{"compound": "triclinic B2S6SiSr", "space_group": "P1", "system": "constrained to the BaB2SiS6 lattice", "method": "DFT (r2SCAN)", "mean NN distance [Å]": 2.085, "avg. NN distance at the Sr site (21 neighbors) [Å]": 3.666}
{"compound": "rhombohedral F6Li2MoNa", "space_group": "R-3", "system": "-1.5% [0001] uniaxial strain", "method": "DFT (r2SCAN)", "remark": "without LO-TO splitting", "maximum zone-center phonon frequency (no LO-TO splitting) [cm-1]": 536}
{"compound": "BaSiO3", "space_group": "P212121", "method": "DFT (r2SCAN)", "enthalpy of formation [eV per atom]": -3.23, "expt.": "formation enthalpy -1623.6 kJ/mol (298 K)"}
{"compound": "delafossite silver aluminate", "space_group": "R-3m", "method": "DSH", "calculated band gap [eV]": 3.28, "expt.": "band gap 3.2 eV (3-layer polytype, powder, diffuse reflectance)"}
{"compound": "tetragonal ordered AlP0.6As0.4", "space_group": "I-4m2", "method": "DFT (r2SCAN)", "hole effective mass (harmonic mean over directions) [mₑ]": 0.324}
{"compound": "WRh", "space_group": "Pmma", "method": "DFT (r2SCAN)", "average DOS within approximately ±0.2 eV of the Fermi level [states/eV per atom]": 0.722, "⟨vF⟩ [10⁵ m/s]": 5.163, "isotropically averaged Drude plasma energy [eV]": 6.797, "⟨ρλ⟩ (orientational average) [10⁻¹⁶ Ω m²]": 6.790}
{"compound": "tetragonal Cl2HK", "space_group": "I4/mcm", "method": "DFT (PBEsol)", "enthalpy of formation [eV per atom]": -1.32}
{"compound": "trigonal CN5Ti2V4", "space_group": "P3m1", "method": "PBEsol+DMFT", "maximum PM-phase persistent d-shell moment [μ_B]": 0.227, "instantaneous d-shell moment (maximum over sites) [μ_B]": 1.731, "mass enhancement m*/m": 1.264}